MgCd2Zn3O6 in Cm, neutral Cd vacancy (site 2 of 2), 36-atom cell, from the pure elements / r²SCAN+rVV10 / formation energy: 5.29 eV
3R-MoTe2 in R3m, sheet, 1 layer / rSCAN / electron affinity: 3.93 eV [experimental value: MoTe2 (P63/mmc): electron affinity = 4.14 eV (film, 5.6 nm, UPS valence edge combined with the Tauc gap)]